| Compound | Symmetry | Theory | Result | observed |
|---|---|---|---|---|
| Al<sub>4</sub>ZnP<sub>2</sub>Se<sub>4</sub> | C222 | HSE06 | calculated smallest direct band-gap energy E<sub>g</sub>,dir 2.89 eV; calculated band gap with SOC 2.72 eV | - |
| SiS<sub>2</sub> | P2<sub>1</sub>/c | HSE06 | calculated smallest direct band-gap energy E<sub>g</sub>,dir 4.29 eV | - |
| SnMgN<sub>2</sub> | P3m1 | HSE06 | calculated smallest direct band-gap energy E<sub>g</sub>,dir 2.65 eV; calculated band gap with SOC 2.51 eV | SnMgN2 (alloy, Fm-3m): band gap = 2.3 eV |
| ZnMnN2 | P3m1 | r²SCAN | calculated smallest direct band-gap energy E<sub>g</sub>,dir 1.22 eV | - |
| MgBi<sub>2</sub>Ca<sub>4</sub>Sr<sub>2</sub>SiO<sub>6</sub> | Cmcm | HSE06 | calculated smallest direct band-gap energy E<sub>g</sub>,dir 1.75 eV | - |
| CaSr<sub>2</sub>GeI<sub>2</sub> | C2/m | HSE06 | calculated smallest direct band-gap energy E<sub>g</sub>,dir 1.15 eV | - |
| Gd3Al5O12 | Ia-3d | HSE06 | calculated smallest direct band-gap energy E<sub>g</sub>,dir 6.00 eV | optical gap = 5.87 eV (garnet, UV/vis absorption) |
| Na2O | Pnma | HSE06 | calculated smallest direct band-gap energy E<sub>g</sub>,dir 3.49 eV | - |
| Al<sub>4</sub>SiC<sub>4</sub> | P6<sub>3</sub>mc | HSE06 | calculated smallest direct band-gap energy E<sub>g</sub>,dir 2.67 eV; density ρ 3.05 g/cm³; energy above the lowest-energy combination of other phases 51 meV atom⁻¹ | smallest direct gap = 3.2 eV (hexagonal wurtzite-type Al4SiC4, phase modulated spectroscopic ellipsometry), density = 3.03 g/cm³ (hexagonal) |
| Hf<sub>2</sub>N<sub>2</sub>IBr | P2<sub>1</sub>/m | HSE06 | calculated smallest direct band-gap energy E<sub>g</sub>,dir 3.07 eV | - |
| Ca2Ge7O16 | P-4b2 | HSE06 | calculated smallest direct band-gap energy E<sub>g</sub>,dir 5.09 eV; calculated band gap with SOC 5.06 eV | optical gap = 5.5 eV (powder, diffuse reflectance) |
| TlAuS2 | P4/mbm | HSE06 | calculated smallest direct band-gap energy E<sub>g</sub>,dir 1.43 eV; calculated band gap with SOC 0.71 eV; density ρ 7.47 g/cm³; energy above the lowest-energy combination of other phases 45 meV atom⁻¹ | - |
| MnZnO<sub>2</sub> | R-3m | r2SCAN+U | calculated smallest direct band-gap energy E<sub>g</sub>,dir 1.02 eV | - |
| CuAl5O8 | P4332 | r²SCAN | calculated smallest direct band-gap energy E<sub>g</sub>,dir 1.63 eV | - |
| GdB<sub>3</sub>O<sub>6</sub> | R3 | HSE06 | calculated smallest direct band-gap energy E<sub>g</sub>,dir 6.78 eV | - |
| Ta<sub>3</sub>CsO<sub>6</sub> | R-3 | HSE06 | calculated smallest direct band-gap energy E<sub>g</sub>,dir 1.21 eV | - |